Crystal, Symmetry, observed, Functional, Average volume per atom [Å³/atom]
V2ScO6, No. 14, -, r2SCAN+U, 10.3
ZnMg4Se5, No. 36, -, HSEsol, 25.1
Nb2Si, No. 140, -, DFT (r2SCAN), 16.3
MnMgSe2, No. 115, -, DFT (r2SCAN), 25.7
PrCO, No. 12, -, hybrid DFT (HSE06), 16.6
ZnBeSi2P4, No. 82, -, r2SCANh, 17.7
Ru2TaZr, No. 123, -, DFT (r2SCAN), 16.5
TiGdO3, No. 62, -, r2SCAN+U, 11.9
AlCo3Si5, No. 15, -, DFT (r2SCAN), 12.9
B2 MgLu, -, volume 25.33 Å³/atom (diffraction), DFT (r2SCAN), 25.7
Hf2Pd3Zn, P4mm, -, DFT (r2SCAN), 16.8
Ba3MgSn3, C2/m, -, DFT (r2SCAN), 36.8
ZrHfSeS5, No. 6, -, r2SCAN+D4, 21.5
CoHoGe, No. 62, -, DFT (r2SCAN), 17.3
wurtzite LiBr, No. 186, LiBr (Fm-3m): volume 20.81 Å³/atom (diffraction), hybrid DFT (HSE06), 25.2
WTiCa2O6, No. 14, -, r2SCAN+U, 11.6
Ga2AgNaO4, No. 7, -, hybrid DFT (HSE06), 13.5
Sr2BeO3, C2/c, -, DFT (r2SCAN), 14.7
SnAg4Se5, No. 87, -, optB86b-vdW, 21.5
TaKCl6, No. 15, -, r2SCAN+rVV10, 25.9
Bi2HfH, No. 160, -, optB86b-vdW, 22.0
Zr5N2, No. 15, -, DFT (r2SCAN), 17.4
Na4CdP2, R-3m, -, hybrid DFT (HSE06), 26.6
GaYS3, No. 40, -, r2SCAN+rVV10, 25.3